Task: estimate the LDA result for SrCaZr2O6 [Imm2].
Answer: cell volume per atom 13.0 Å³ per atom

Q: What does Vashishta (force field) give for moganite (SiO2) [C2/c] (+1% uniaxial strain along [001])?
A: The cell volume per atom is 12.9 Å³ per atom.
In experiments on unstrained SiO2 (C2/c), the volume is 12.67 Å³/atom (298 K, diffraction).

Task: estimate the MACE-MPA-0+D3(BJ) (machine-learned potential) result for orthorhombic ScGdO3 (+1% isotropic strain within the (001) plane).
Answer: energy relative to the unstrained structure 2.222 meV per atom and mean biaxial stress (tension positive) 2.810 GPa

Q: What does PBE give for Ti3Ni4 [R-3]?
A: The enthalpy of formation is -0.42 eV per atom.

Q: What does PBE give for ordered EuSe0.5Te0.5 [R-3m, no. 166] (+1.6% isotropic strain within the (0001) plane)?
A: The strain perpendicular to the (0001) plane is -1.320 %.

Task: estimate the PBEsol result for Al10CoTa [R-3, no. 148] (-2.4% isotropic strain within the (0001) plane).
Answer: cell volume per atom 14.6 Å³ per atom

Q: What does PBEsol give for antiperovskite GaMn3C [Pm-3m, no. 221] (FM)?
A: The cell volume per atom is 10.7 Å³ per atom.
As measured, GaMn3C (Pm-3m) has a volume of 11.83 Å³/atom (diffraction).

Q: What does PBE give for Fe11TiSmC [Imm2, no. 44] (remark: 4f levels left out)?
A: The theoretical k-mesh bandgap (can be wider than the actual bandgap, values under 0.1 eV given as 0) is 0.00 eV.

Task: estimate the PBEsol result for BSb3As4 [Amm2, no. 38].
Answer: ρ 6.161 g/cc, mean nearest-neighbor separation 2.406 Å, a 3.775 Å, b lattice parameter 10.66 Å, c 9.053 Å and average distance from the Sb site to its 4 nearest neighbors 2.801 Å

Task: estimate the rev-vdW-DF2 result for AuO2 [Fmmm, no. 69] (+3% isotropic strain within the (001) plane).
Answer: D(E) averaged from about 0.2 eV below to about 0.2 eV above EF 0.868 states/eV per atom, mean carrier speed at the Fermi energy 2.335 10⁵ m/s, energy relative to the unstrained structure 14.58 meV per atom and mean biaxial stress (tension positive) 4.755 GPa

Q: What does LDA give for MgCdZn2O4 [I4/mmm]?
A: The enthalpy of formation is -1.84 eV per atom.

Q: What does PBE+D3(BJ) give for Ge5Si2C3 [R3m, no. 160]?
A: The D(E) averaged from about 0.2 eV below to about 0.2 eV above EF is 0.174 states/eV per atom.

Task: estimate the r2SCAN+D3(BJ)-ATM result for MgO [P42/mnm, no. 136].
Answer: cell volume per atom 12.2 Å³ per atom
In experiments on MgO (Fm-3m), the volume is 9.34 Å³/atom (diffraction).

Q: What does PBEsol give for VNbTa2C3 [R3m, no. 160] (under 10 GPa pressure)?
A: The cell volume per atom is 11.2 Å³ per atom.

Task: estimate the PBEsol result for Sr2RuNbO6 [I4/m].
Answer: cell volume per atom 12.4 Å³ per atom

Task: estimate the MACE-MPA-0 (machine-learned potential) result for ScLuSi2O7 [C2, no. 5] (+5.4% [010]/[001] shear strain).
Answer: energy relative to the unstrained structure 8.734 meV per atom and shear component of the stress tensor 4.217 GPa

Q: What does PBE give for InGaAlP3 [P3m1] (P3m1 order with 0% unlike pairs)?
A: The energy relative to the P3m1 ordering with 33% unlike pairs is -0.703 meV per atom.

Q: What does GFN1-xTB (tight binding) give for ordered GaP0.5As0.5 [Pm, no. 6] (-1.2% isotropic strain within the (010) plane)?
A: The cell volume per atom is 22.8 Å³ per atom.

Q: What does PBE give for GaBAsSb [Pmm2, no. 25]?
A: The Voigt–Reuss–Hill shear modulus is 48.54 GPa and the E_VRH is 119.1 GPa.

Q: What does HSE06@PBE give for MgLa2O4 [I4/mmm]?
A: The theoretical electronic band gap is 4.20 eV.

Task: estimate the r2SCAN result for 19H-SiC (+2% isotropic strain within the (10-10) plane).
Answer: cell volume per atom 10.7 Å³ per atom
When unstrained SiC (P3m1) is measured, the volume is 10.34 Å³/atom (diffraction).

Task: estimate the PBE result for In2SbBi [P-4m2, no. 115].
Answer: cell volume per atom 38.4 Å³ per atom

Task: estimate the PET-MAD-S 1.6 (machine-learned potential) result for Sb3GaAs4 [R3m].
Answer: enthalpy of formation 0.02 eV per atom

Task: estimate the LAK result for BiRbO3 [Pm-3m, no. 221].
Answer: D(E) averaged from about 0.2 eV below to about 0.2 eV above EF 0.337 states/eV per atom

Q: What does PBE+D3(BJ) give for 2H β-GaSe (+1.6% isotropic strain within the (0001) plane)?
A: The energy relative to the unstrained structure is 3.834 meV per atom and the mean biaxial stress (tension positive) is 1.646 GPa.

Task: estimate the PW91 result for ordered W0.75Mo0.25C [Amm2, no. 38] (+2.25% uniaxial strain parallel to [100]).
Answer: D(E) averaged from about 0.2 eV below to about 0.2 eV above EF 0.173 states/eV per atom

Q: What does GFN1-xTB (tight binding) give for ordered W0.5Mo0.5Se2 [Pmmn, no. 59] (+0.5% isotropic strain within the (010) plane) (remark: doubtful)?
A: The me* is 0.87 m_e.

Q: What does PET-OMAD-S+D3(BJ) (machine-learned potential) give for Ga4In4SSe7 [P3m1, no. 156]?
A: The Voigt–Reuss–Hill shear modulus is 20.35 GPa, the E_VRH is 51.63 GPa, the single-crystal elastic constant C11 is 82.78 GPa, the single-crystal elastic constant C12 is 29.50 GPa, the single-crystal elastic constant C13 is 17.37 GPa and the single-crystal elastic constant C33 is 52.68 GPa.

Q: What does r2SCAN give for Zn2Pb2SeTe3 [Pmmm, no. 47]?
A: The enthalpy of formation is -0.30 eV per atom.

Task: estimate the PBEsol result for ordered Ta0.5Nb0.5Co2 [R-3m, no. 166] (+3% isotropic strain within the (0001) plane).
Answer: cell volume per atom 12.7 Å³ per atom

Task: estimate the PBE result for NbTaLi2O6 [R3, no. 146] (-0.75% isotropic strain within the (0001) plane).
Answer: directionally averaged hole effective mass (harmonic mean) 1.797 m_e, energy relative to the unstrained structure 1.506 meV per atom and mean biaxial stress (tension positive) -2.398 GPa

Task: estimate the RPBE result for CdTe [P63/mmc, no. 194].
Answer: enthalpy of formation -0.27 eV per atom
In the lab, CdTe (zincblende, F-43m) shows a formation enthalpy of -22.1 kcal/mol.